In2Al2PAs3 (space group R3m) by r2SCAN -> cell volume per atom 24.9 Å³/atom
TaPd (space group P4/nmm), -1.6% uniaxial strain along [100] by PBEsol+DMFT -> calculated electronic band gap 0.00 eV
Cu<sub>2</sub>SiS<sub>2</sub>Te (space group Imm2), P = 8 GPa by r2SCAN -> lattice constant a 3.782 angstrom, lattice constant b 10.92 angstrom, c lattice constant 5.360 angstrom, crystal density 5.203 g cm⁻³, mean nearest-neighbour distance 2.205 angstrom, shortest bond length from S to its first coordination sphere 2.094 angstrom
La<sub>2</sub>Sr<sub>2</sub>O<sub>2</sub>Te<sub>3</sub> (space group C2/m) by HSE06 -> lowest zone-centre optic mode frequency (negative when imaginary) 53.85 cm⁻¹
cubic MoBaO<sub>3</sub>, +2.4% biaxial strain parallel to (001) by PBEsol -> N(E) within ~0.2 eV of E<sub>F</sub> 0.391 states/eV per atom, avg. in-plane stress (+ = tension) 8.135 GPa
PtFe (space group P4/nmm) by PBEsol -> cell volume per atom 13.4 Å³/atom; vs expt.: PtFe (P4/mmm): volume = 13.80 Å³/atom (diffraction)
PdZr<sub>6</sub>Si<sub>2</sub> (space group P-62m) by PBEsol -> enthalpy of formation -0.64 eV per atom
Al<sub>3</sub>PtLa<sub>2</sub> (space group R-3m) by r2SCAN -> resistivity ρ at 300 K 31.5 μΩ cm
ScCN<sub>2</sub>F (space group Cmcm) by LDA (remark: without LO-TO splitting) -> highest phonon wavenumber at q = 0 (without LO–TO splitting) 2115 cm⁻¹
CsCl-type CoSi (space group Pm-3m), +1% [001] uniaxial strain, lateral dimensions fixed by LDA -> magnetic moment per atom 0.24 μ_B/atom
AlInN<sub>2</sub> (space group R-3m) by r²SCAN0 -> calculated electronic band gap 4.19 eV; vs expt.: Al0.5In0.5N (alloy, wurtzite, P63mc): optical gap = 2.56 eV (film, sputtered on sapphire, degenerate n-type 10^20-10^21 cm-3, Burstein-Moss shifted)
Co3Pt (space group Pm-3m) by MACE-MPA-0 (machine-learned potential) -> cell volume per atom 12.3 Å³/atom
SnGeSi4 (space group P3m1) by HSE06 -> stiffness matrix element C44 49.34 GPa, Poisson's ratio (Voigt–Reuss–Hill average) 0.221, estimated Vickers hardness (empirical correlation) 8.273 GPa, longitudinal acoustic velocity (polycrystalline average) 6.438 km s⁻¹, S-wave velocity of the polycrystalline material 3.851 km s⁻¹, elastic Debye temperature θ<sub>D</sub> 447.8 K
CaF2-type Al<sub>2</sub>Pt, ε_[001] = -1.2%, uniaxial by HSE12s -> cell volume per atom 17.0 Å³/atom; vs expt.: unstrained Al2Pt (Fm-3m): volume = 17.20 Å³/atom (diffraction)
body-centered cubic V, +1.5% [111] uniaxial strain, lateral dimensions fixed by r2SCAN -> basal-plane ρλ 3.602 10⁻¹⁶ Ω m², c-axis resistivity–mean free path product 3.490 10⁻¹⁶ Ω m², strain energy per atom 2.218 meV atom⁻¹, uniaxial stress σ (positive in tension) 3.134 GPa
Au<sub>2</sub>W<sub>3</sub>Ti<sub>3</sub> (space group R32) by HISS -> calculated electronic band gap 0.00 eV
ScYCa<sub>4</sub>Se<sub>6</sub> (space group C2/m) by BEEF-vdW -> cell volume per atom 25.3 Å³/atom
ZnPd<sub>2</sub>MgCa (space group I-4m2) by PET-MAD-S 1.6 (machine-learned potential) -> stiffness matrix element C44 26.00 GPa, Poisson's ratio (Voigt–Reuss–Hill average) 0.352, longitudinal acoustic velocity (polycrystalline average) 4.175 km s⁻¹, S-wave velocity of the polycrystalline material 1.997 km s⁻¹, elastic Debye temperature θ<sub>D</sub> 248.3 K
Cd<sub>2</sub>RbCsAs<sub>2</sub> (space group P4mm) by MGGAC -> calculated electronic band gap 1.14 eV
Al<sub>4</sub>CN<sub>2</sub>O (space group I-42m), P = 12 GPa by r2SCAN (remark: without LO-TO splitting) -> highest phonon wavenumber at q = 0 (without LO–TO splitting) 896 cm⁻¹
In<sub>3</sub>Al<sub>2</sub>As<sub>3</sub>Bi<sub>2</sub> (space group R3m) by r2SCAN -> lowest zone-centre optic mode frequency (negative when imaginary) 21.72 cm⁻¹
Sr<sub>2</sub>Ba<sub>2</sub>AsSbI<sub>2</sub> (space group P2/m) by PBEsol -> calculated electronic band gap 0.82 eV
Au2PdSn (space group I-4m2) by HSE06 (remark: doubtful: it includes the strain energy of another functional's geometry) -> enthalpy of formation -0.26 eV per atom
La<sub>2</sub>O<sub>2</sub>BrI (space group P4mm) by PBEsol+D3(BJ) (remark: doubtful: it relaxed to a cell whose proportions differ from the given one's by over 8%) -> calculated E<sub>g</sub>^dir 3.187 eV